Simulation summary

| Formula | Symmetry | Case | Method | Result | observed |
|---|---|---|---|---|---|
| MgZrAs₂Se₆ | R3 | - | r2SCAN+rVV10 | theoretical minimum direct band gap 1.07 eV | - |
| MnTcO₃ | R3c | - | r²SCAN | theoretical minimum direct band gap 1.16 eV | - |
| MnFeSbO₆ | P2₁/c | - | r2SCAN+U | theoretical minimum direct band gap 1.68 eV | - |
| Mg2TeSe | P-4m2 | - | HSE | theoretical minimum direct band gap 2.84 eV | - |
| LiSc₄AlO₈ | P6₃mc | no spin | r2SCAN+U | theoretical minimum direct band gap 4.75 eV | - |
| AlTa₃N₆ | Cm | - | r²SCAN | theoretical minimum direct band gap 2.51 eV | - |
| KGaTe₂ | I4/mcm | - | r²SCAN | theoretical minimum direct band gap 1.24 eV | - |
| NaYS2 | R-3m | - | HSE | theoretical minimum direct band gap 4.17 eV; theoretical energy gap including spin-orbit interaction 3.23 eV; theoretical density 3.23 g/cm^3; energy above the convex hull of competing phases -153 meV/atom | NaYS2 (R-3m): band gap 4.01 eV (doped, band edge in photoluminescence excitation) |
| CuPd2F6 | P21/c | - | r²SCAN | theoretical minimum direct band gap 0.95 eV | - |
| V₂O₅ (vanadium(V) oxide) | P2₁/m | - | HSE | theoretical minimum direct band gap 3.51 eV | V2O5 (Pmmn): smallest direct gap 2.3 eV (powder, diffuse reflectance) |
| MoH₂F₈ | P1 | - | HSE | theoretical minimum direct band gap 5.40 eV | - |
| Ba₂LaTaO₆ | Fm3̄m | - | HSE | theoretical minimum direct band gap 4.97 eV | - |
| monoclinic perovskite bismuth manganite | C2/c | - | HSE | theoretical minimum direct band gap 1.41 eV; theoretical density 8.44 g/cm^3; energy above the convex hull of competing phases 67 meV/atom | band gap 0.9 eV (monoclinic distorted perovskite, powder, soft X-ray emission and absorption); BiMnO3 (perovskite): density 8.43 g/cm³ (from unit-cell volume) |
| PtSb₂S₄ | P4/ncc | - | HSE06+D3 | theoretical minimum direct band gap 1.19 eV; theoretical density 5.79 g/cm^3 | - |
| Ba₂SnO₃ | P3̄ | - | r²SCAN | theoretical minimum direct band gap 2.77 eV | - |
| Ba₃LaCuAs₄ | Pc | - | r²SCAN | theoretical minimum direct band gap 0.18 eV | - |
| ZrRuF₈ | P2₁/c | - | r2SCAN+rVV10 | theoretical minimum direct band gap 1.35 eV | - |
| Ir2O3 | R-3c | - | HSE | theoretical minimum direct band gap 2.77 eV | - |
| ScHf(CN₂)₂N | Cc | - | r2SCAN+rVV10 | theoretical minimum direct band gap 2.34 eV | - |
| Na2Se2O7 | Pnma | - | HSE | theoretical minimum direct band gap 5.43 eV; theoretical density 2.77 g/cm^3; energy above the convex hull of competing phases -6 meV/atom | - |
| B8O3S6 | C2 | - | HSE | theoretical minimum direct band gap 3.93 eV | - |
| Y₂Zr₂O₇ (yttrium zirconate) | Amm2 | - | HSE | theoretical minimum direct band gap 4.67 eV; theoretical energy gap including spin-orbit interaction 4.59 eV | - |
| Na₄CaTeI₄ | I4/mmm | - | HSE | theoretical minimum direct band gap 3.34 eV; theoretical energy gap including spin-orbit interaction 3.06 eV | - |
| Rb₂CoO₃ | Cmce | - | HSE | theoretical minimum direct band gap 3.12 eV | - |